First-principles data

Task: estimate the r2SCAN result for HfGa [P4/mmm].
Answer: V/N 18.1 Å3/atom
When HfGa (Pbcm) is measured, the volume is 18.35 Å³/atom (diffraction).

Q: What does r2SCAN+D4 give for AlBr [Cmcm]?
A: The V/N is 30.6 Å3/atom.

Task: estimate the r2SCAN+U result for CrTaO4 [P2/m].
Answer: V/N 11.8 Å3/atom

Q: What does HSE06 give for orthorhombic CsSn2GeSb3 [Pnma]?
A: The V/N is 36.7 Å3/atom.

Q: What does r2SCAN give for rhombohedral Be-Hg compound BeHg6 [R-3]?
A: The V/N is 23.6 Å3/atom.

Q: What does r2SCAN+rVV10 give for Sm2Hg2W3O12(SO4) [P1]?
A: The V/N is 15.1 Å3/atom.

Q: What does r2SCAN+rVV10 give for orthorhombic mercury cadmium beryllium telluride (HgCd2BeTe4) [Pmn21]?
A: The V/N is 31.0 Å3/atom.

Q: What does r2SCAN give for rock-salt MgS [Fm-3m]?
A: The V/N is 17.6 Å3/atom.
In the lab, MgS (Fm-3m) shows a volume of 17.61 Å³/atom (diffraction).

Q: What does r2SCAN+rVV10 give for triclinic nitrosonium hexafluorophosphate ((NO)(PF6)) [P-1]?
A: The V/N is 11.3 Å3/atom.

Task: estimate the r2SCAN+rVV10 result for WMo3As8Te8 [P3m1].
Answer: V/N 25.9 Å3/atom

Q: What does r2SCAN+rVV10 give for orthorhombic neodymium oxyfluoride (NdOF) [Pnma]?
A: The V/N is 13.7 Å3/atom.
In the lab, NdOF (R-3m) shows a volume of 14.74 Å³/atom (diffraction).

Task: estimate the r2SCAN+rVV10 result for ZrSb4O8 [P-4b2].
Answer: V/N 17.0 Å3/atom